cubic O6Sc3Y (No. 206) was studied in r²SCAN+rVV10, where its bulk modulus K equals 178 GPa.

Within r2SCAN, TiP2 (Pnma) is found to have a bulk modulus K of 137 GPa.

Within PBEsol, cubic Ru3Si7 (No. 229) is found to have a bulk modulus K of 181 GPa.

rhombohedral Ga4LaLi2 (No. 166) was studied in r²SCAN+D4, where its bulk modulus K equals 58 GPa.

orthorhombic Mn4Si2Tb (No. 65) was studied in r2SCAN, where its bulk modulus K equals 97 GPa.

monoclinic B2CoO6Sr2 (No. 12) was studied in r²SCAN+U, where its bulk modulus K equals 111 GPa.

Within r²SCAN+U, orthorhombic O5Ti2V (No. 63) is found to have a bulk modulus K of 190 GPa.

tetragonal Cd5OS4 (No. 82) was studied in r2SCAN, where its bulk modulus K equals 68 GPa.

Hg2InBi5 (Cm) was studied in r²SCAN+rVV10, where its bulk modulus K equals 38 GPa.

rhombohedral Ni4Ti3Zn (No. 166) was studied in r2SCAN, where its bulk modulus K equals 171 GPa.

Within r2SCAN, tetragonal CoIn8Sc2 (No. 123) is found to have a bulk modulus K of 74 GPa.

B1 hafnium nitride was studied in PBEsol, where its bulk modulus K equals 286 GPa. In experiments on it, the bulk modulus is 260 GPa.

Within r²SCAN+rVV10, orthorhombic K2Pd3Se4 (No. 70) is found to have a bulk modulus K of 28 GPa.

orthorhombic AlNi8Si2 (No. 71) was studied in r2SCAN, where its bulk modulus K equals 206 GPa.

Within r²SCAN+U, Cu3Co3Te2O12 (R-3) is found to have a bulk modulus K of 163 GPa.

Within r²SCAN+U, Fe11TiO16 (Pnnm) is found to have a bulk modulus K of 184 GPa.

tetragonal Ba4In2Se5Te2 (No. 127) was studied in r2SCAN, where its bulk modulus K equals 31 GPa.

Within r²SCAN+rVV10, PrBi (Fm-3m) is found to have a bulk modulus K of 56 GPa.

orthorhombic AgCaIn4 (No. 63) was studied in PBEsol, where its bulk modulus K equals 53 GPa.

Within r2SCAN, ZnGeF6 (R-3) is found to have a bulk modulus K of 36 GPa.

Within r2SCAN, orthorhombic Co3Ga5Ho2 (No. 72) is found to have a bulk modulus K of 109 GPa.

hexagonal Al3PtSc3Si2 (No. 189) was studied in r2SCAN, where its bulk modulus K equals 119 GPa.

Within r²SCAN+rVV10, BaSr4O5 (R-3m) is found to have a bulk modulus K of 92 GPa.

Within r2SCAN, tetragonal FeNb4Si (No. 124) is found to have a bulk modulus K of 187 GPa.

Sr3Nb4O12 (Im-3) was studied in r2SCAN, where its bulk modulus K equals 185 GPa.

monoclinic Mg3Rh2Y4 (No. 10) was studied in r²SCAN+rVV10, where its bulk modulus K equals 52 GPa.

Within r2SCAN, orthorhombic Fe2HgSc6 (No. 71) is found to have a bulk modulus K of 69 GPa.

Within r2SCAN, tetragonal Al8LuMn4 (No. 139) is found to have a bulk modulus K of 98 GPa.

Within r2SCAN, Ca2InRuO6 (C2/m) is found to have a bulk modulus K of 165 GPa.

Within r2SCAN, trigonal AlCNSi (No. 156) is found to have a bulk modulus K of 217 GPa.

Within PBEsol, tetragonal AuHf (No. 129) is found to have a bulk modulus K of 157 GPa.

Within r2SCAN, monoclinic CuNiZr2 (No. 11) is found to have a bulk modulus K of 131 GPa.